Computed values

Within GGA-PBEsol, a freestanding sheet of ordered BiSbTe1.5Se1.5 is found to have an ionization potential (IP) of 5.37 eV. Within GGA-PBE, trigonal SiAl2 (space group P-3m1, no. 164) (fixed GaAl2 cell) (remark: without LO-TO splitting) is found to have a highest Γ-point phonon frequency of 207 cm⁻¹. Within GGA-PBE, Ta3VO8 (space group P2/m) (-2% biaxial strain in the (001) plane) is found to have a total magnetic moment per atom of 0.21 μB per atom. Within LDA, trigonal CuCdGaO3 (space group P3m1, no. 156) is found to have a computed band gap of 0.00 eV. Within MACE-MPA-0 (machine-learned potential), tetragonal ScSi2NbO8 (space group I-4m2, no. 119) is found to have a C44 of 78.51 GPa, an isotropic Poisson ratio (VRH) of 0.310, a polycrystalline longitudinal elastic wave velocity v_l of 8.744 km/s, a polycrystalline shear wave velocity of 4.587 km/s and an elastic-constant Debye temperature T_D of 690.2 K. Within GGA-PBEsol, a freestanding sheet of SnPtSe4 is found to have an avg. NN distance r_NN of 2.539 Å, a vertical height h between the lowest and highest atoms of 3.001 Å, a unit-cell parameter a of 3.757 Å, a lattice parameter b of 6.492 Å and a mean bond length between the Se site and its 3 nearest neighbours of 2.604 Å. trigonal SnSbBr (space group P3m1, no. 156) was studied in LDA, where its DOS near E_F (about ±0.2 eV) equals 0.357 states/eV per atom and its mean Fermi velocity ⟨v_F⟩ equals 3.092 10⁵ m/s. trigonal ordered Ga0.5Al0.5N (space group P3m1, no. 156) (+2% equibiaxial strain in (0001)) was studied in HSE06@PBE, where its computed band gap equals 3.92 eV. Within LDA, Sn (space group Fm-3m) (+2.4% uniaxial strain along [111]) is found to have a computed band gap of 0.00 eV. When unstrained Sn (α (gray tin)) is measured, the band gap is 0.0 eV. rhombohedral CaRu2HfO6 (space group R32, no. 155) (fixed CaAl2HfO6 cell) was studied in GGA-PBE, where its DOS near E_F (about ±0.2 eV) equals 0.539 states/eV per atom, its spin polarisation in the vicinity of the Fermi level equals -27.71 % and its maximum spin magnetic moment on a single atom equals 0.609 μ_B. orthorhombic ordered Ge0.5SiSn0.5C (space group Imm2, no. 44) was studied in PET-MAD-S 1.6 (machine-learned potential), where its formation energy equals 0.23 eV per atom. trigonal TiO2 (space group P3_221, no. 154) was studied in GGA-PBE, where its V/N equals 20.2 A^3/atom. In experiments on TiO2 (P42/mnm), the volume is 10.39 Å³/atom (300 K, diffraction). ScNbSn4 (space group F222) (+2% biaxial strain in the (010) plane) was studied in GGA-PBEsol, where its V/N equals 21.9 A^3/atom. cubic CuZn (space group Pm-3m, no. 221) (fixed AuZn cell) was studied in r²SCAN, where its DOS near E_F (about ±0.2 eV) equals 0.271 states/eV per atom and its mean Fermi velocity ⟨v_F⟩ equals 13.58 10⁵ m/s. Within r²SCAN, rhombohedral SrFe2HfO6 (space group R32, no. 155) is found to have a maximum spin magnetic moment on a single atom of 4.141 μ_B. Within MACE-MPA-0 (machine-learned potential), HfTaO4 (space group R-3m) is found to have a V/N of 10.6 A^3/atom.